{"compound": "GeHfN2", "space_group": "P4/mmm", "method": "GGA-PBE", "remark": "without LO-TO splitting", "highest zone-center phonon [cm⁻¹]": 412}
{"compound": "K2IrF6", "space_group": "P-3m1", "measured": "volume = 15.00 Å³/atom (diffraction)", "method": "SevenNet-0 (machine-learned potential)", "volume [Å³ per atom]": 15.8}
{"compound": "Br4CuNi", "system": "sheet", "method": "GGA-PBEsol", "remark": "doubtful", "magnetic moment [μB per atom]": 0.47}
{"compound": "HfSnTe8Zr2", "space_group": "Cm", "method": "r²SCAN+D3(BJ)", "formation energy [eV per atom]": -0.80}
{"compound": "MgCdZn2Si2O8", "space_group": "C2", "method": "r²SCAN", "lattice constant a [Å]": 9.651, "lattice constant b [Å]": 7.012, "lattice constant c [Å]": 6.587, "density [g/cm³]": 4.468, "mean distance to the nearest neighbour [Å]": 1.743, "β of the conventional cell [°]": 131.1}
{"compound": "simple cubic Sb", "measured": "volume = 31.55 Å³/atom (diffraction)", "method": "r²SCAN+D3(BJ)", "volume [Å³ per atom]": 28.8}
{"compound": "CoPdSi2", "space_group": "P21/m", "method": "r²SCAN+rVV10", "remark": "doubtful: the k-mesh, or the interpolation on it, may be too coarse", "density of states within about 0.2 eV of the Fermi level [states/eV per atom]": 0.290}
{"compound": "AlCaLiP2", "space_group": "Pmmm", "method": "PBEsol+D3", "remark": "doubtful: it includes the strain energy of another functional's geometry", "formation energy [eV per atom]": -0.26}
{"compound": "MgO2", "space_group": "R-3m", "measured": "MgO2 (Pa-3): optical gap = 4.41 eV (nanostructure, UV-Vis absorption)", "method": "GGA-PBE", "calculated band gap [eV]": 2.32}
{"compound": "CNbSiTa", "space_group": "P4/mmm", "method": "MACE-MPA-0 (machine-learned potential)", "lowest optical phonon at the zone centre (negative if imaginary) [cm⁻¹]": -30.42}
{"compound": "MnSSeZn", "space_group": "P3m1", "system": "+1.6% equibiaxial strain in (0001)", "method": "GGA-PBE", "largest spin moment on one atom [μB]": 4.266, "energy relative to the unstrained cell [meV/atom]": 3.195, "mean in-plane stress, positive in tension [GPa]": 1.517}
{"compound": "Na2CaOF2", "space_group": "P4/mmm", "method": "GGA-PBEsol", "lattice constant a [Å]": 4.647, "lattice constant c [Å]": 4.555, "density [g/cm³]": 2.365, "mean distance to the nearest neighbour [Å]": 2.277, "shortest distance from O to its first shell of neighbours [Å]": 2.277, "longest distance from O to its first shell of neighbours [Å]": 2.323}
{"compound": "Rh2NiCu2", "space_group": "Immm", "method": "WC", "density of states within about 0.2 eV of the Fermi level [states/eV per atom]": 1.371}
{"compound": "In2O3", "space_group": "P-4m2", "measured": "In2O3 (cubic, Ia-3): density = 7.18 g/cm³ (298 K)", "method": "GGA-PBEsol", "density [g/cm³]": 6.557, "mean distance to the nearest neighbour [Å]": 2.194, "lattice constant a [Å]": 3.680, "lattice constant c [Å]": 5.193, "mean distance from the In site to its 6 nearest neighbours [Å]": 2.222}
{"compound": "MoS8Ta3", "space_group": "Immm", "system": "P = 20 GPa", "method": "GGA-PBEsol", "calculated band gap [eV]": 0.00}
{"compound": "Zr2S3Se", "space_group": "P3m1", "method": "LDA", "remark": "without LO-TO splitting", "highest zone-center phonon [cm⁻¹]": 339}
{"compound": "AsMgNa", "space_group": "P4/nmm", "system": "[001] axis strained uniaxially by +0.75%", "measured": "unstrained AsMgNa (P4/nmm): a = 4.417, c = 7.13 Å (diffraction)", "method": "GGA-PBE", "lattice constant a [Å]": 4.412, "lattice constant c [Å]": 7.229, "density [g/cm³]": 2.885, "mean distance to the nearest neighbour [Å]": 2.809, "shortest distance from Na to its first shell of neighbours [Å]": 3.013, "longest distance from Na to its first shell of neighbours [Å]": 3.671}
{"compound": "S8Sn3Zr", "space_group": "R-3m", "system": "+3% equibiaxial strain in (0001)", "method": "GGA-PBE", "volume [Å³ per atom]": 25.6}
{"compound": "Cu2ZnSnSe4", "space_group": "I-42m", "system": "+1.6% biaxial strain in the (001) plane", "method": "GGA-PBEsol", "energy relative to the unstrained cell [meV/atom]": 2.273, "mean in-plane stress, positive in tension [GPa]": 1.055}
{"compound": "NbO8Ti2Zr", "space_group": "P-1", "method": "GGA-PBE", "volume [Å³ per atom]": 11.6}
{"compound": "CdPbSeTe", "space_group": "P-6m2", "method": "vdW-DF-C09", "density of states within about 0.2 eV of the Fermi level [states/eV per atom]": 0.061}
{"compound": "CFe2O", "space_group": "R-3m", "system": "AFM stacking of FM (11-20) layers", "method": "GGA-PBEsol", "magnetic moment [μB per atom]": 0.00}
{"compound": "Cl3FeRb", "space_group": "P63/mmc", "system": "-2% equibiaxial strain in (0001)", "method": "r²SCAN", "magnetic moment [μB per atom]": 0.80}
{"compound": "fcc Cu", "measured": "volume = 11.81 Å³/atom (diffraction)", "method": "GGA-PBEsol", "volume [Å³ per atom]": 11.5}
{"compound": "BaCuO4Zr", "space_group": "I4mm", "system": "P = 4 GPa", "method": "GGA-PBE", "remark": "doubtful", "density of states within about 0.2 eV of the Fermi level [states/eV per atom]": 0.112}
{"compound": "Mo2S6W", "system": "sheet, under an in-plane biaxial strain of +1.2%", "method": "RPBE+SOC", "electron affinity [eV]": 4.39}
{"compound": "Al2Bi3In2P", "space_group": "Pmm2", "method": "GGA-PBEsol", "volume [Å³ per atom]": 31.3}
{"compound": "Mo2Ru2NiSi4", "space_group": "P3m1", "method": "MACE-MPA-0 (machine-learned potential)", "remark": "doubtful: it relaxed to a cell whose proportions differ from the given one's by over 8%; without LO-TO splitting", "highest zone-center phonon [cm⁻¹]": 301}
{"compound": "zinc-blende AsGa", "space_group": "F-43m", "system": "-1% equibiaxial strain in (110)", "measured": "unstrained AsGa (F-43m): hole mass = 0.51 m_e (density-of-states)", "method": "PW91", "hole mass (harmonic mean over directions) [m_e]": 0.086}
{"compound": "Fe3Co2", "space_group": "C2/m", "system": "+2% biaxial strain in the (010) plane, other dimensions held", "method": "GGA-PBE", "density of states within about 0.2 eV of the Fermi level [states/eV per atom]": 0.639, "spin polarisation near the Fermi level [%]": -54.48, "largest spin moment on one atom [μB]": 2.661, "mean in-plane stress, positive in tension [GPa]": 7.572}
{"compound": "BiLi2NbO6", "space_group": "R-3", "system": "[0001] axis strained uniaxially by +0.75%", "method": "PET-OMAD-S+D3(BJ) (machine-learned potential)", "volume [Å³ per atom]": 11.0}
{"compound": "Ba2La2MnO6", "space_group": "I4/mmm", "system": "-1.5% axial strain along [110] at fixed cross-section", "method": "PW91", "calculated band gap [eV]": 0.00}